Simulation summary

Ag2SiTeO6 [R3] by DFT-LDA → theoretical band gap 0.63 eV
tetragonal NbRu₅Al₄ [P4/mmm] by DFT (r2SCAN) → energy of formation -0.69 eV/atom
zinc blende mercury telluride, (001) biaxial strain, ε = -4.5% by DFT (PBEsol) → energy relative to the unstrained cell 18.84 meV/atom, mean in-plane stress, positive in tension -1.952 GPa
tetragonal Cs₃RbTe₂ [P4̄m2], under biaxial strain of +1.5% in the (001) plane, other dimensions fixed by hybrid DFT (HSE06) → theoretical band gap 2.47 eV
HfAu2 [P6/mmm] by DFT (PBEsol) → volume 18.0 Å³/atom
orthorhombic Mg₂Zn₂S₃Te [Amm2] by MS-PBEl → hole mass (harmonic mean over directions) 0.463 m_e
trigonal InGa₃P₄ [P3m1] by DFT (r2SCAN) → energy of formation -0.45 eV/atom
rhombohedral KSc₂FeO₆ [R3̄] by CHGNet 0.3.0+D3(BJ) (machine-learned potential) → elastic constant C44 28.90 GPa, Poisson's ratio (Hill average) 0.292, longitudinal speed of sound in a polycrystal 6.407 km/s, transverse speed of sound in a polycrystal 3.473 km/s, elastic Debye temperature 489.5 K
SrMo2Si2C [P4/mmm] by hybrid DFT (HSE06) → volume 16.3 Å³/atom
β-cristobalite silica [I4̄2d], (110) biaxial strain, ε = +4.5% by GW (G0W0@PBE) → theoretical band gap 8.50 eV; vs lab value: unstrained SiO2 (quartz, P3121): band gap = 9.0 eV (approximate)
orthorhombic CdZnHg₂STe₃ [Amm2], under biaxial strain of -2.4% in the (001) plane, other dimensions fixed by Stillinger-Weber (force field) → energy relative to the unstrained cell 11.69 meV/atom, mean in-plane stress, positive in tension -2.727 GPa
orthorhombic CdSiPAs [I2₁2₁2₁] by DFT (PBEsol) → theoretical smallest direct gap 1.117 eV
MgCuZn2Se4 [I-42m] by r2SCAN+D3(BJ) → density of states within about 0.4 eV of the Fermi level 0.568 states/eV per atom
orthorhombic copper germanium telluride [Imm2], ε_[001] = -0.75%, uniaxial by DFT (r2SCAN) → lowest optical phonon at the zone centre (negative if imaginary) 48.57 cm⁻¹
cubic Sc₃GaO [Pm3̄m], using the Sc₃AlO cell parameters by DFT (PBEsol) (remark: without LO-TO splitting) → top optical phonon 509 cm-1
Pd3Sn2S2 [R-3m] by DFT (PBEsol) → energy of formation -0.49 eV/atom
m-hafnium oxide, shear strain of +3% between the [100] and [010] directions by DFT (PBEsol) → lowest optical phonon at the zone centre (negative if imaginary) 112.2 cm⁻¹, mean electronic relative permittivity 4.951, long-wavelength refractive index (mean over directions) 2.225; vs lab value: HfO2 (monoclinic, P21/c): refractive index = 2.03 (film, at 550 nm, spectroscopic ellipsometry); unstrained HfO2 (phase not stated): electronic permittivity = 4 (refractive index squared)
orthorhombic W₂IrRh₅ [Amm2] by BEEF-vdW → volume 14.6 Å³/atom
1T-PdSe2 [P-3m1], at 10 GPa by HSE12s (remark: without LO-TO splitting) → top optical phonon 262 cm-1; vs lab value: PdSe2 (orthorhombic puckered pentagonal layered, Pbca) at ambient pressure: highest zone-centre phonon = 271.5 cm⁻¹ (300 K, Raman)
cubic Mg₃Ca [Pm3̄m] by DFT (r2SCAN) → density of states within about 0.2 eV of the Fermi level 0.578 states/eV per atom
AlB2-type ScZn₂ by MACE-MPA-0 (machine-learned potential) → shear modulus (Hill average) 48.51 GPa, Young's modulus (Hill average) 119.1 GPa, elastic constant C11 164.9 GPa, elastic constant C12 43.62 GPa, elastic constant C13 38.79 GPa, elastic constant C33 102.0 GPa
half-Heusler HfPtGe [F-43m] by DFT (PBEsol) → mean electron mass 0.99 m_e
Rb3NaCuI5 [Imm2] by r2SCAN+rVV10 → energy of formation -1.50 eV/atom
hexagonal tungsten [P6/mmm] by SevenNet-0 (machine-learned potential) → lowest optical phonon at the zone centre (negative if imaginary) -86.71 cm⁻¹
Pt9Al2Ga [P-3m1] by DFT (r2SCAN) → volume 14.8 Å³/atom
monoclinic cobalt digermanide [C2/m] by DFT (r2SCAN) → energy of formation 0.03 eV/atom
trigonal CsNaZn₂P₂ [P3̄m1] by vdW-DF → volume 25.4 Å³/atom
hexagonal Ti₄CdC₂P [P6̄m2], using the Ti₄InC₂P cell parameters by DFT (r2SCAN) → density of states within about 0.2 eV of the Fermi level 0.561 states/eV per atom
rhombohedral magnesium metastannate [R32] by DFT (PBEsol) → shear modulus (Hill average) 80.34 GPa, Young's modulus (Hill average) 206.2 GPa, elastic constant C11 275.7 GPa, elastic constant C12 117.7 GPa, elastic constant C13 95.63 GPa
trigonal WMo₅ [P3̄m1] by TPSS → volume 15.7 Å³/atom
double perovskite barium zinc tungstate by DFT (r2SCAN) → theoretical band gap 3.40 eV
tetragonal Mg₄PdAl [I422] by DFT (PBEsol) → density of states within about 0.2 eV of the Fermi level 0.323 states/eV per atom, Drude plasma energy (mean over directions) 5.842 eV, Drude plasma energy (in the basal plane) 5.949 eV, Drude plasma energy (along c) 5.623 eV, resistivity times mean free path, ρλ (mean over directions) 13.49 10⁻¹⁶ Ω m², resistivity times mean free path, ρλ (in the basal plane) 12.98 10⁻¹⁶ Ω m²